[r²SCAN] YRh2Ge2 (space group I4/mmm): average volume per atom = 17 A^3/atom [lab value: volume 17.18 Å³/atom (diffraction)]
[MACE-MPA-0+D3(BJ) (machine-learned potential)] Mg₃ZnS₃Se (space group Amm2, No. 38): average volume per atom = 23 A^3/atom
[GGA-PBE] Cs2Sn4Cl5Br5 (space group Cm): average volume per atom = 36 A^3/atom
[GGA-PBE] Ta₃Fe (space group Fm3̄m, No. 225): average volume per atom = 16 A^3/atom
[revPBE] Y₂Re₄SiGeC₂ (space group Amm2, No. 38): average volume per atom = 16 A^3/atom
[SevenNet-l3i5 (machine-learned potential)] TiNbNi₂Al₄ (space group Pmm2, No. 25): average volume per atom = 14 A^3/atom
[MACE-MPA-0+D3(BJ) (machine-learned potential)] Al4As3P (space group P-43m): average volume per atom = 22 A^3/atom
[PET-OMat-S (machine-learned potential)] Co₂PtAl (space group Pmmm, No. 47): average volume per atom = 13 A^3/atom
[GGA-PBEsol] Cu3Au-type PtCu₃: average volume per atom = 12 A^3/atom
[GGA-PBE] HfGe₃Si₂N₈ (space group Pm, No. 6): average volume per atom = 13 A^3/atom
[r²SCAN] Ca8Bi3SbO2 (space group Amm2): average volume per atom = 26 A^3/atom
[GGA-PBEsol] Rb₂Al₂As₂O₇ (space group Imm2, No. 44): average volume per atom = 18 A^3/atom